orthorhombic MgGeAs₂ (magnesium germanium arsenide) (Pna2₁, orthorhombic)
functional: PET-OMat-S (machine-learned potential)
cell volume per atom: 25.6 Å³/atom

cubic MnS₂ (manganese disulfide) (Fd-3m, cubic), +1.5% uniaxial strain parallel to [111]
functional: PBEsol
cell volume per atom: 17.2 Å³/atom
lab value: unstrained MnS2 (Pa-3): volume = 18.76 Å³/atom (diffraction)

orthorhombic AlGa₃AsP₂Sb (Pmm2, orthorhombic)
functional: GFN1-xTB (tight binding)
cell volume per atom: 23.7 Å³/atom

tetragonal SnO₂ (stannic oxide) (P4₂/nmc, tetragonal), external pressure of 2 GPa
functional: PET-MAD-S 1.6 (machine-learned potential)
cell volume per atom: 11.3 Å³/atom
lab value: SnO2 (P42/mnm) at ambient pressure: volume = 11.92 Å³/atom (diffraction)

Cs2TiF6 (P-3m1), -1.2% uniaxial strain along [1-100]
functional: r2SCAN
cell volume per atom: 18.3 Å³/atom
lab value: unstrained Cs2TiF6 (P-3m1): volume = 18.59 Å³/atom (295 K, diffraction)

trigonal MoSSe (P3m1, trigonal)
functional: GFN1-xTB (tight binding)
remark: doubtful: it relaxed to a cell whose proportions differ from the given one's by over 8%
cell volume per atom: 19.0 Å³/atom

rhombohedral ZrGeN₂ (R-3m, rhombohedral)
functional: PET-OMat-S (machine-learned potential)
cell volume per atom: 13.2 Å³/atom

rhombohedral PbSnAu₂Li₄ (R3m, rhombohedral)
functional: PBE
cell volume per atom: 18.2 Å³/atom